DFT results

Crystal; Space group; System; measured; Functional; Remark; Result
AgInAu2Sn; P3m1; -; -; PET-OMat-S (machine-learned potential); -; volume per atom 22.8 Å³ per atom
GeSc2Se2Te2; I-4m2; -; -; r2SCAN; -; directionally averaged hole effective mass (harmonic mean) 0.220 m_0
Cs3Tl2Cl5; P4/mmm; -; -; PET-MAD-S 1.6 (machine-learned potential); -; formation energy per atom -1.83 eV/atom
Li2TaNbS6; R3; -; -; PBE; -; volume per atom 19.5 Å³ per atom
Na5AgF6; P2/m; -; -; PET-MAD-S 1.6 (machine-learned potential); without LO-TO splitting; maximum zone-center phonon frequency (no LO-TO splitting) 367 cm^-1
Ni2GaSb; Pmn21; ε = +2.4% along [001], all other strain components zero; -; PBE; -; N(E) within ~0.2 eV of EF 0.341 states/eV per atom
Sn2S3Se; P3m1; -; -; r2SCAN+D3(BJ); -; formation energy per atom -0.55 eV/atom
Nb3TiO8; C2/m; -; -; LDA; doubtful; largest atomic spin magnetic moment 0.000 μ_B
MnFe4Co3; Pm; -; -; PBEsol; -; "shortest Mn–neighbor distance in the first coordination shell 2.427 Å; largest Mn–ligand distance in the first coordination shell 2.445 Å"
Ni3AgBi; P-6m2; -; -; LDA; without LO-TO splitting; maximum zone-center phonon frequency (no LO-TO splitting) 286 cm^-1
Li4CoCuIn2; R3m; (11-20)-plane biaxial strain: +1.5%; -; PBEsol; -; "lattice parameter along the a axis 4.385 Å; c 21.82 Å; density ρ 5.272 g/cm3; nearest-neighbor distance averaged over all atoms 2.642 Å; shortest In–neighbor distance in the first coordination shell 2.626 Å; largest In–ligand distance in the first coordination shell 3.179 Å"
Cd6SSe5; P3m1; -; -; PBEsol; -; volume per atom 27.7 Å³ per atom
NaMgAs; P4/nmm; -; -; GW (G0W0@PBE); -; calculated lowest direct bandgap 1.695 eV
ZrSi5C6; P3m1; -; -; PET-OMat-S (machine-learned potential); -; volume per atom 11.4 Å³ per atom
PtCoTe2; R-3m; -; -; PBE; doubtful; "c-axis unscreened plasma energy 2.346 eV; ρ0 × λ (∥ c) 26.02 10⁻¹⁶ Ω m²"
ordered Ge0.25Si0.75C; Pmm2; -; -; GFN1-xTB (tight binding); -; N(E) within ~0.2 eV of EF 0.219 states/eV per atom
K3Sb; P63/mmc; -; volume 42.02 Å³/atom (diffraction); PBEsol; -; volume per atom 41.9 Å³ per atom
WTaSe4; P-3m1; on the lattice of WTaS4; -; rVV10; -; "elastic modulus C33 165.9 GPa; elastic modulus C44 27.55 GPa"
HfZrO4; Cmmm; +1.5% biaxial strain in the (001) plane; -; PBE0@PBE; -; calculated lowest direct bandgap 6.279 eV
V2Co3Cu3; C2/m; -; -; PET-OMat-S (machine-learned potential); without LO-TO splitting; maximum zone-center phonon frequency (no LO-TO splitting) 278 cm^-1
W2C; P-31m; -; -; PET-OMAD-S (machine-learned potential); -; bulk modulus K 327 GPa
Hf2N2O; C2/c; (001)-plane biaxial strain: -1%; -; PBEsol; -; volume per atom 12.1 Å³ per atom
wurtzite SiGe; P63mc; -; -; optB88-vdW; -; volume per atom 21.8 Å³ per atom
WMoS2Te2; P-6m2; -; -; PBE+D3(BJ); -; "lattice parameter along the a axis 3.312 Å; c 12.85 Å; density ρ 8.149 g/cm3; nearest-neighbor distance averaged over all atoms 2.569 Å"